Simulation summary

Experimentally, bulk SnSe (orthorhombic, Pnma) has a smallest direct gap of 1.2 eV (300 K). r²SCAN gives a 2D form of α-stannous selenide (Pnma) (2L) a theoretical min. direct gap of 1.472 eV.
Experiment gives Cs2SnI6 (Fm-3m) a volume of 43.67 Å³/atom (293 K, diffraction). LDA gives Cs2SnI6 (Fm-3m) an average volume per atom of 39 Å³ per atom.
HSE06@PBE predicts that a (010)-oriented film of ordered Mg<sub>0.5</sub>Zn<sub>0.5</sub>O (t<sub>film</sub> ≈ 11 Å, surface ∥ parent {10-10}_hex, Sn replacing the outermost Mg) has a theoretical energy gap of 2.9 eV.
PBE gives a N<sub>O</sub> center in ZrO<sub>2</sub> (zirconium(IV) oxide) (Ccce) (-3.6% (110) epitaxial strain, dopant fraction 1/16) a total spin moment m<sub>s</sub> of the cell of 1 μB.
PBE gives FeCo4 (C2/m) an average DOS within approximately ±0.2 eV of the Fermi level of 0.946 states/eV per atom, a spin polarisation near the Fermi level of -68.33 % and a highest spin magnetic moment among all atomic sites of 2.588 μB.
PBEsol gives an As<sub>Al</sub> (q = 0) center (site 3 of 3) in ordered Ga<sub>0.4</sub>Al<sub>0.6</sub>P<sub>0.8</sub>As<sub>0.2</sub> (Cm) (30-atom supercell) an average outward movement of the atoms coordinating the defect site of 0.118 angstrom and a max. displacement of host atoms of 0.126 angstrom.
PBEsol gives the (001) surface of PtPdSe4 (P21/c) (11.8 Å film) a nearest-neighbor distance averaged over all atoms of 2.386 angstrom, a film thickness measured between the outermost atomic centers of 10.68 angstrom and a shortest interatomic distance of 2.365 angstrom.
PBEsol gives LiSbTe<sub>2</sub> (P-3m1) a unit cell dimension a of 4.265 angstrom and a lattice parameter c of 6.969 angstrom.
AM05 predicts that TaTiB<sub>2</sub>(10-10) (R-3m) (3.7 Å thick) has an average DOS within approximately ±0.2 eV of the Fermi level of 0.638 states/eV per atom.
PBE predicts that a Cu<sub>Ni</sub> center in NiS (nickel sulphide) (R-3m) (1 out of 14) has an average DOS within approximately ±0.4 eV of the Fermi level of 0.650 states/eV per atom, a spin polarisation near the Fermi level of 0.42 %, a total spin moment m<sub>s</sub> of the cell of 0.297 μB and a highest spin magnetic moment among all atomic sites of 0.372 μB.
PBEsol gives the (11-20) surface of VNbN2 (P3m1) (4.7 Å film) an average DOS within approximately ±0.2 eV of the Fermi level of 0.513 states/eV per atom.
PBEsol predicts that ordered Sn<sub>0.75</sub>Si<sub>0.25</sub>O<sub>2</sub> (P2) has a polycrystalline shear modulus in the Voigt-Reuss-Hill approximation of 95.38 GPa, an E<sub>Hill</sub> of 248.3 GPa, a maximum zone-centre vibrational frequency of the computational cell of 756.0 cm⁻¹, a mixing enthalpy with respect to Pbcn SnO<sub>2</sub> and Pbcn SiO<sub>2</sub> of 57.58 meV per atom, a Poisson's ratio (Voigt–Reuss–Hill average) of 0.302 and a polycrystalline longitudinal sound velocity of 7.150 km/s.
HSE06 gives the (11-20) surface of Na6SbBi (P-6m2) (5.4 Å film) a theoretical energy gap of 0.8 eV.
r²SCAN predicts that Ti4FeCo5Ga2 (Amm2) (remark: doubtful) has an average DOS within approximately ±0.4 eV of the Fermi level of 0.978 states/eV per atom, a spin polarisation near the Fermi level of -30.07 % and a highest spin magnetic moment among all atomic sites of 2.484 μB.
PBE+D3(BJ) gives MoReS<sub>2</sub>Se<sub>2</sub> (Cm) an average volume per atom of 18 Å³ per atom.
PW91 gives w-boron nitride(10-10) (8.8 Å thick) an ionization potential (IP) of 6.4 eV.
r²SCAN gives a Cl<sub>O</sub> center (site 1 of 2) in ScBi<sub>2</sub>FeO<sub>6</sub> (R3) (4.17% Cl doping) (remark: not the ground state) a theoretical width of the largest electronic gap close to E<sub>F</sub> of 1.700 eV and a theoretical E<sub>gap</sub> (HOMO-LUMO) of 0.000 eV.
LDA (VWN) predicts that a sheet of InTe (P-6m2) (1 layer) has an electron band mass of 0.13 mₑ.
PBEsol gives ordered Mg<sub>0.2</sub>Zn<sub>0.8</sub>S(100) (Imm2) (5.7 Å thick) an ionization potential (IP) of 6.0 eV.
PBEsol gives NiAl<sub>2</sub>(001) (Immm) (12.0 Å thick) an average DOS within approximately ±0.2 eV of the Fermi level of 0.495 states/eV per atom.
rev-vdW-DF2 gives a neutral Te vacancy (next to 6 Ge) in GaGe2SbTe5 (P3m1) (36-atom cell) an average outward movement of the atoms coordinating the defect site of 0.015 angstrom and a max. displacement of host atoms of 0.209 angstrom.
vdW-DF-cx predicts that Ir<sub>2</sub>NiSi<sub>6</sub>(100) (I4/mmm) (3.9 Å thick) (remark: doubtful: it includes the strain energy of another functional's geometry) has a γ<sub>surf</sub> of 1.8 J/m2.
revPBE predicts that AuIn (P4/mmm) has an average DOS within approximately ±0.2 eV of the Fermi level of 0.308 states/eV per atom and an average Fermi velocity of 11.58 10⁵ m/s.
PBE predicts that WMoSi2 (P-6m2) has a unit cell dimension a of 3.137 angstrom and a lattice parameter c of 7.034 angstrom.
PBEsol predicts that a N<sub>O</sub> center (4-fold site) in ordered Hg<sub>0.5</sub>Zn<sub>0.5</sub>O (R3m) (25% N doping) has a unit cell dimension a of 3.285 angstrom, a lattice parameter c of 17.89 angstrom, an average distance from the dopant site to its 4 nearest neighbors of 2.025 angstrom and a per-atom volume change ΔV/V<sub>0</sub> of -1.627 %.
r²SCAN predicts that the (001) surface of MgC<sub>2</sub> (magnesium dicarbide) (I4/mmm) (14.1 Å thick) has an ionization potential (IP) of 7.0 eV.
PBEsol predicts that Ge<sub>7</sub>C(010) (Cm) (7.6 Å thick) has an electron affinity (EA) of 4.6 eV.
PBEsol predicts that Ti<sub>4</sub>CN<sub>3</sub>(010) (C2/m) (6.0 Å thick) has a γ<sub>surf</sub> of 3.3 J/m2.
SCAN predicts that Al<sub>3</sub>Sb<sub>2</sub>As(11-20) (P3m1) (6.4 Å thick) has a theoretical energy gap of 0.3 eV.
PET-OMAD-S (machine-learned potential) gives ordered Ta<sub>0.5</sub>Nb<sub>0.5</sub>As<sub>0.5</sub>P<sub>0.5</sub> (Cm) an enthalpy of formation of -0.9 eV/atom.
MS2 gives In<sub>3</sub>PAsSb(11-20) (P3m1) (6.5 Å thick) an electron affinity (EA) of 4.6 eV.
r²SCAN gives ordered Sn<sub>0.5</sub>Si<sub>0.5</sub>O<sub>2</sub>(100) (P-42<sub>1</sub>m) (9.1 Å thick) a nearest-neighbor distance averaged over all atoms of 1.751 angstrom, a film thickness measured between the outermost atomic centers of 8.702 angstrom and a shortest interatomic distance of 1.625 angstrom.